Simulation summary

At the r2SCAN meta-GGA level, MoTiGe2Si2 (F222) (remark: without LO-TO splitting) shows a maximum zone-center phonon frequency (no LO-TO splitting) of 375 cm-1.
At the r²SCAN+rVV10 level, scandium monoselenide (Fm-3m) (in the LaSe lattice) shows a computed VBM–CBM gap of 0.00 eV.
According to DFT (PBEsol), Mo3Ni (Pm-3m) has a formation energy per atom of 0.10 eV/atom.
At the DFT-LDA level, NaN3 (R-3m) (+2% uniaxial strain along [0001]) shows an average volume per atom of 13.3 Å³ per atom.
According to DFT (PBEsol), MoTaW2 (P4mm) has a product of resistivity and electron mean free path, averaged over directions of 8.564 10⁻¹⁶ Ω m², a basal-plane resistivity scaling figure of merit (ρ0λ) of 8.633 10⁻¹⁶ Ω m², an out-of-plane (c-axis) ρλ product of 8.428 10⁻¹⁶ Ω m², a VRH Poisson's ratio of 0.303, a speed of sound (longitudinal, polycrystalline) of 5.213 km/s and a vt (polycrystal) of 2.769 km/s.
According to DFT (PBEsol), wurtzite boron phosphide (P6_3mc) ((11-20)-plane biaxial strain: +2.4%, cell clamped out of plane) has a direction-averaged hole mass mh (harmonic mean) of 0.360 m_0, a strain-induced change in total energy of 18.28 meV per atom and a mean in-plane stress σ∥ (positive = tensile) of 10.12 GPa.
At the DFT-LDA level, Hf3VN4 (Pm-3m) (remark: not the ground state; doubtful: it includes the strain energy of another functional's geometry) shows a formation energy per atom of -1.89 eV/atom.
At the PET-OMAD-S (machine-learned potential) level, A15 Ti3Hg (Pm-3n) shows a bulk modulus of 124 GPa.
At the DFT (PBEsol) level, rock salt tin arsenide (Fm-3m) (+2% uniaxial strain parallel to [001]) shows a ρ_calc of 6.801 g/cm³, an average nearest-neighbor distance of 2.849 Å, a minimum first-shell distance around Sn of 2.849 Å, a first-shell Sn bond distance (max.) of 2.913 Å and an average transverse strain of -0.261 %.
As measured, AgTaO3 (R3c) has a volume of 12.10 Å³/atom (diffraction). According to PET-OMAD-S (machine-learned potential), silver tantalate (R-3c) has an average volume per atom of 12.0 Å³ per atom.
At the DFT (PBEsol) level, Ga2AlSb3 (Imm2) shows an average volume per atom of 28.8 Å³ per atom.
At the DFT (PBE) level, AlB2-type LuB2 (P6/mmm) shows a density of states within about 0.2 eV of the Fermi energy of 0.286 states/eV per atom and a Fermi velocity averaged over the Fermi surface of 6.845 10⁵ m/s.
According to revPBE, cubic Na3SbSe4 (I-43m) (+0.5% biaxial strain in the (001) plane) has a strain-induced change in total energy of 0.134 meV per atom and a mean in-plane stress σ∥ (positive = tensile) of 0.143 GPa.
At the DFT (PBEsol) level, 3C-silicon carbide (F-43m) ((001)-plane biaxial strain: +1%, cell clamped out of plane) shows an average nearest-neighbor distance of 1.902 Å, a minimum first-shell distance around Si of 1.902 Å and a first-shell Si bond distance (max.) of 1.902 Å.
According to MACE-MPA-0 (machine-learned potential), RbO2 (I4/mmm) has a bulk modulus of 20 GPa.
According to r2SCAN meta-GGA, TiTaNb2C4 (I-4m2) has an average volume per atom of 11.0 Å³ per atom.
At the DFT (PBEsol) level, rock salt scandium nitride (Fm-3m) (+2% [001] uniaxial strain, lateral dimensions fixed) shows a density of states within about 0.2 eV of the Fermi energy of 0.028 states/eV per atom, a strain-induced change in total energy of 5.458 meV per atom and a uniaxial stress (+ tensile, − compressive) of 7.540 GPa.
At the PET-OMat-S (machine-learned potential) level, HfZrV2N4 (Cmmm) (remark: not the ground state) shows a bulk modulus of 240 GPa.
According to DFT (PBE), TaSiC2 (P3m1) has a formation energy per atom of 0.07 eV/atom.
At the DFT (PBEsol) level, WTaNb2C4 (P4/mmm) shows a ρ_calc of 11.53 g/cm³, an average nearest-neighbor distance of 2.209 Å, an a of 4.419 Å, a c-axis length of 4.418 Å and an average distance from the W site to its 6 nearest neighbors of 2.209 Å.
According to DFT (PBEsol), CaCu5-type YCu5 (P6/mmm) (remark: without LO-TO splitting) has a maximum zone-center phonon frequency (no LO-TO splitting) of 282 cm-1.
In experiments on unstrained GeTe (Fm-3m), the volume is 27.16 Å³/atom (diffraction). At the PET-OMAD-S (machine-learned potential) level, rhombohedral germanium telluride (-1% (0001) biaxial strain) shows an average volume per atom of 25.9 Å³ per atom.
As measured, Hf (P63/mmc) has a volume of 22.38 Å³/atom (diffraction). At the DFT-LDA level, Hf (Fm-3m) shows an average volume per atom of 20.8 Å³ per atom.
When Hf2Cu (I4/mmm) is measured, a = 3.164, c = 11.153 Å (C11b). According to DFT (PBEsol), MoSi2-type Hf2Cu has an a of 3.137 Å, a c-axis length of 10.98 Å, a ρ_calc of 12.92 g/cm³ and an average nearest-neighbor distance of 2.802 Å.
At the SevenNet-l3i5 (machine-learned potential) level, Mo2CSi (P-6m2) shows an average volume per atom of 12.7 Å³ per atom.
Experiment gives Cs2NaInF6 (Fm-3m) a volume of 17.65 Å³/atom (diffraction). According to PET-OMAD-S (machine-learned potential), elpasolite Cs2NaInF6 has an average volume per atom of 17.5 Å³ per atom.
At the DFT (PBEsol) level, In3BP4 (P-43m) shows a speed of sound (longitudinal, polycrystalline) of 5.392 km/s, a vt (polycrystal) of 2.944 km/s and a θD from elastic constants of 353.5 K.
At the DFT (PBEsol) level, bcc barium (at p = 3 GPa) shows an electron mean free path at room temperature of 5.129 nm.
At the HSE06@PBE level, Cd2PbS3 (I-4m2) (in the Cd2HgS3 lattice) shows a computed smallest valence-to-conduction band gap at the same k-point of 1.851 eV.
According to r2SCAN meta-GGA, ZrCu (P4/nmm) has a density of states within about 0.2 eV of the Fermi energy of 0.568 states/eV per atom and a Fermi velocity averaged over the Fermi surface of 5.035 10⁵ m/s.
According to r2SCAN meta-GGA, ZrVWC2 (R3m) has a density of states within about 0.2 eV of the Fermi energy of 0.299 states/eV per atom, a Hill-averaged shear modulus GH of 143.1 GPa, an E_Hill of 357.9 GPa, a C11 of 436.3 GPa, a C12 of 108.4 GPa and a C13 of 152.2 GPa.
At the DFT (PBEsol) level, MoAl2 (P6/mmm) (remark: without LO-TO splitting) shows a maximum zone-center phonon frequency (no LO-TO splitting) of 419 cm-1.